DFT results

We ran HSE06 on SiMnSe4 (space group C2/m) (on the lattice of TiMnSe4) and found that its net magnetization is 0.50 Bohr magnetons per atom.
When Mn5Si2Al (space group I4/mmm, tetragonal) is calculated with vdW-DF-cx, the net magnetization is 0.60 Bohr magnetons per atom.
We ran PBEsol on La2Fe17 (space group R-3m, rhombohedral) (+2% biaxial strain in the (0001) plane, other dimensions held) and found that its net magnetization is 1.84 Bohr magnetons per atom.
We ran LDA on Pt3Ni3Cd2 (space group Pmmm, orthorhombic) and found that its net magnetization is 0.22 Bohr magnetons per atom.
Measurements on Co0.25Pt0.75 (Pm-3m) find a saturation moment per atom of 0.61 μB. When CoPt3 (space group P4/mmm) is calculated with PBEsol+SOC, the net magnetization is 0.66 Bohr magnetons per atom.
When Hf2MnSe3S3 (space group Cm) (on the lattice of Ti2MnSe3S3) is calculated with PBEsol, the net magnetization is 0.31 Bohr magnetons per atom.
When MnAu8Cu2 (space group C2/m, monoclinic) (-1.5% biaxial strain in the (100) plane) is calculated with HSEsol, the net magnetization is 0.41 Bohr magnetons per atom.
We ran PBEsol on Ru2VCr2N5 (space group R3m, rhombohedral) (remark: doubtful) and found that its net magnetization is 0.36 Bohr magnetons per atom.